{"compound": "Li3Pt2F", "space_group": "R-3m", "method": "r2SCAN+rVV10", "formation energy [eV/atom]": -1.4}
{"compound": "ThAlH", "space_group": "Cmcm", "method": "r2SCAN+rVV10", "density [g/cm³]": 8.00, "energy above competing phases [meV/atom]": -12, "cohesive energy [eV/atom]": 4.69, "states at Fermi level [per eV per atom]": 0.21}
{"compound": "B2 O6 Rb1 Ta1", "space_group": "Pmn2_1", "method": "DD-r2SCANH with spin-orbit coupling", "excess of the least direct gap over the band gap by DD-r2SCANH [eV]": 0.33}
{"compound": "Cl1 I1 O1 Ta1", "space_group": "C2/m", "system": "temperature: 300", "method": "r2SCAN+rVV10", "lattice thermal conductivity in r2SCAN with dispersion forces at 300 K in the best direction [W/(m K)]": 17.6, "lattice thermal conductivity in its worst direction at 300 K by the Boltzmann equation in r2SCAN [W/(m K)]": 0.84, "ratio of the lattice thermal conductivity in r2SCAN with dispersion forces at 300 K in the best direction to that in the worst": 21.0, "mean lattice thermal conductivity with one isotope of each element at 300 K by the Boltzmann equation in r2SCAN [W/(m K)]": 10.47, "mean width of the phonons, as a share of their frequency, in r2SCAN with dispersion forces at 300 K [%]": 1.3, "share of the lattice thermal conductivity that is tunnelling between modes at 300 K by the Boltzmann equation in r2SCAN [%]": 1}
{"compound": "BaS2", "space_group": "C2/c", "method": "r²SCAN", "remark": "without LO-TO splitting", "highest zone-center phonon [cm-1]": 472, "measured": "BaS2 (C2/c): highest zone-centre phonon = 474 cm⁻¹ (nanostructure, Raman)"}
{"compound": "F2 O3 Se1 Zr1", "space_group": "Pnma", "system": "window: 700 1400", "method": "r²SCAN", "strongest Raman line between 700 and 1400 cm⁻¹ [cm⁻¹]": 912, "scattering efficiency of the strongest Raman line between 700 and 1400 cm⁻¹ [10⁻⁹ per cm and steradian]": 70.2, "scattering efficiency of all the Raman lines between 700 and 1400 cm⁻¹, longitudinal ones aside [10⁻⁹ per cm and steradian]": 91.2, "share of the strongest Raman line between 700 and 1400 cm⁻¹ in the spectrum's area [%]": 10, "highest vibration at Γ, without the longitudinal shift [cm⁻¹]": 912}
{"compound": "cubic perovskite CsSnBr3", "method": "HSE06", "calculated least direct gap [eV]": 0.68}
{"compound": "Hf1 Ra1 S3", "space_group": "P6_3/mmc", "method": "HSE06", "calculated least direct gap [eV]": 1.08}
{"compound": "B2 F2 Nb1 Ti1", "space_group": "P3m1", "method": "r2SCAN+rVV10, from the optical spectrum", "plasma energy of the free electrons [eV]": 4.38}
{"compound": "SrSnO3", "space_group": "R-3c", "method": "r²SCAN", "electronic permittivity": 3.96, "lowest optical vibration at Γ [cm⁻¹]": -4, "highest vibration at Γ, with the longitudinal shift [cm⁻¹]": 767, "static birefringence": 1.77}
{"compound": "Ce1 O6 Zr2", "space_group": "Pca2_1", "method": "PBEsol, for one domain at 0 K", "size of the longitudinal piezoelectric coefficient d along c [pC/N]": 0.2}
{"compound": "Y2InGe2", "space_group": "P4/mbm", "method": "r²SCAN", "formation energy [eV/atom]": -0.8}
{"compound": "Ti2GaSb3", "space_group": "P-4m2", "method": "r²SCAN", "calculated band gap [eV]": 0.0}
{"compound": "RhPtBe2", "space_group": "Fm-3m", "method": "r²SCAN", "formation energy [eV/atom]": -0.8}
{"compound": "Cu1 Hf1 Na1 Se3", "space_group": "Cmcm", "method": "r2SCAN+rVV10 with independent particles and HSE06's gap", "electronic permittivity by independent particles": 8.72, "limiting solar efficiency of a film 500 nm thick [%]": 29.2, "absorption coefficient at 589 nm [per μm]": 4.60}
{"compound": "H2 Ta1", "space_group": "Fm-3m", "system": "NSP calculation", "method": "r²SCAN", "density [g/cm³]": 13.26, "cohesive energy [eV/atom]": 4.30, "states at Fermi level [per eV per atom]": 0.346}
{"compound": "B1 Re3 Si2 Zr3", "space_group": "P-62m", "method": "PBEsol", "magnetic moment [μB/atom]": 0.0}
{"compound": "Ca3Sn4Te7", "space_group": "R3", "method": "HSE06", "calculated band gap [eV]": 1.4}
{"compound": "Cl1 Nb1 Se1", "space_group": "R3m", "system": "gap: own, wavelength: 589, thickness: 500", "method": "r2SCAN with independent particles and r2SCAN's gap", "electronic permittivity by independent particles": 10.97}
{"compound": "PbI2", "space_group": "P-3m1", "method": "r2SCAN+rVV10", "volume [Å³/atom]": 42, "measured": "PbI2 (R-3m): volume = 41.84 Å³/atom (diffraction)"}
{"compound": "Li2 O4 Si1 Tl2", "space_group": "C2", "system": "gap: G0W0, wavelength: 589, thickness: 500", "method": "an independent-particle absorption spectrum (r2SCAN, shifted to G0W0's gap)", "calculated height of the onset of absorption above the band gap [eV]": 0.42, "refractive index at 589 nm": 1.97, "birefringence at 589 nm": 0.099}
{"compound": "C2 Hf1 N4", "space_group": "Pnnm", "method": "r2SCAN+rVV10", "remark": "without LO-TO splitting", "highest zone-center phonon [cm-1]": 2317}
{"compound": "Ba1 Pd3 Tl2", "space_group": "P6mm", "method": "PBEsol", "product of λ and the phonons' mean square energy [meV²]": 22, "logarithmic mean energy of the phonons that couple [meV]": 7.6}
{"compound": "O4 Rb3 Ta1", "space_group": "P-1", "method": "r2SCAN+rVV10", "density [g/cm³]": 4.83, "energy above competing phases [meV/atom]": -77, "cohesive energy [eV/atom]": 5.22}
{"compound": "Cl6 Na3 Tb1", "space_group": "R3", "method": "r²SCAN", "remark": "without LO-TO splitting", "highest zone-center phonon [cm-1]": 266}
{"compound": "Ba2PdTiO5", "space_group": "P4/mmm", "method": "r2SCAN+rVV10", "magnetic moment [μB/atom]": 0.0}
{"compound": "F1 N1 Ti1", "space_group": "I4_1md", "method": "r2SCAN+rVV10", "formation energy [eV/atom]": -2.4}
{"compound": "KNbO3", "space_group": "Pnma", "method": "PBEsol", "remark": "without LO-TO splitting", "highest zone-center phonon [cm-1]": 887, "measured": "KNbO3 (orthorhombic perovskite, Amm2): highest zone-centre phonon = 600 cm⁻¹ (ceramic, 300 K, Raman)"}
{"compound": "NiAs-type IrSb", "method": "r²SCAN", "resistivity at 300 K of a square wire 8 nm wide in r2SCAN [μΩ cm]": 32.0}
{"compound": "Al1 Hg1 S2", "space_group": "P-1", "method": "r²SCAN", "electronic permittivity by r2SCAN": 6.04}
{"compound": "Ba1 Cu2 Ga1", "space_group": "R-3m", "method": "r²SCAN", "calculated band gap [eV]": 0.0}
{"compound": "Ni1 Pd1 Si2", "space_group": "Pmc2_1", "method": "r2SCAN with spin-orbit coupling", "mean spin splitting at the Fermi level in r2SCAN [meV]": 12}